Calculated properties

formula; symmetry; system; experiment; method; result
In5PAs4; I-4; biaxially strained by +1% in the (001) plane; -; SevenNet-0 (machine-learned potential); atomic volume 29 Å3/atom
rock-salt TaC; -; biaxially strained by -2% in the (001) plane; unstrained TaC (NaCl type, Fm-3m): density = 14.5 g/cm³ (X-ray density); PBE; "mass per unit volume 14.78 g/cc; average nearest-neighbor distance 2.194 Å; d_min(C–first shell) 2.194 Å; longest center-to-vertex distance in the C coordination polyhedron 2.252 Å; (001) out-of-plane strain 0.548 %"
Ta2O5; Cmmm; uniaxial strain ∥ [100]: +1.6%; unstrained Ta2O5 (Pmmm): volume = 12.73 Å³/atom (diffraction); PET-MAD-S 1.6+D3(BJ) (machine-learned potential); atomic volume 14 Å3/atom
cubic BAs; -; -; volume = 13.63 Å³/atom (diffraction); r²SCAN; atomic volume 14 Å3/atom